Simulation summary

RuVCoGa (F-43m), in the unit cell of RuFeCoGa by HSE06 -> magnetic moment 0.2 μB per atom [measured: unstrained RuVCoGa (alloy, Pm-3m): saturation moment per atom = 0.21 μB (5 K, VSM magnetisation isotherm up to 40 kOe)]
KNaPuCl6 (Cm), (001) plane strained biaxially by +3% by PBEsol+SOC -> magnetic moment 0.4 μB per atom
KV2S2O (P4/mmm), -0.8% biaxial strain in the (001) plane by PBEsol -> magnetic moment 0.0 μB per atom
VBr3 (vanadium(III) bromide) (C2/m), FM by SOGGA11 -> magnetic moment 0.5 μB per atom
Mn4NiC2As (P-6m2), (11-20) plane strained biaxially by +0.8% by mBEEF -> magnetic moment 1.3 μB per atom
C4H12Br4FeP (F-43m), 0.5 GPa by r2SCAN+D3(BJ) -> magnetic moment 0.2 μB per atom
Fe5PtPdNi (Amm2), (001) plane strained biaxially by +1% by r2SCAN -> magnetic moment 2.0 μB per atom
Ag2Cu2CrTe4 (C2/m), in the unit cell of Na2Cu2CrTe4 by PBEsol -> magnetic moment 0.3 μB per atom